- Co₂NiSi₂Ti in Pmc2₁, +1.5% [100] uniaxial strain: PBEsol computed bandgap 0.00 eV
- Fe₃Li₂O₈Te in P6₃mc, (0001) biaxial strain, ε = +3%: PBEsol computed bandgap 0.00 eV
- O₆Sr₂TiZr in P4/mmm, ordered, space group P4/mmm, 67% unlike pairs: PBE0 computed bandgap 4.66 eV
- magnesium aluminium oxide in Cmcm: PBEsol computed bandgap 5.08 eV
- HfO₈Zr₃ in Pmmm, at 3 GPa: r2SCAN computed bandgap 3.91 eV
- In₄SSe₃ in P3m1: HSE06 computed bandgap 1.18 eV
- TaNbW2Se8 in Pmm2, -3.6% biaxial strain in the (010) plane, other dimensions held: SCAN computed bandgap 0.00 eV
- CoSe₄V in Cmmm, lattice fixed to that of CoVS₄: LDA computed bandgap 0.00 eV
- AlGaO₃ in R32, shear strain of +3% between the [112̄0] and [11̄00] directions: PBEsol computed bandgap 3.91 eV; vs experiment: AlGaO3 (alloy, R-3c): band gap 6.45 eV (film, XPS energy-loss onset)
- F₆Pb₂Zn in Immm: HSE06@PBE computed bandgap 5.30 eV
- Lu₂NbO₈Ta in Immm, +2.4% [001] uniaxial strain, lateral dimensions fixed: r2SCAN computed bandgap 2.80 eV
- AuBiCl₄ in Cmmm, at 1.5 GPa: HSE06@PBE computed bandgap 1.95 eV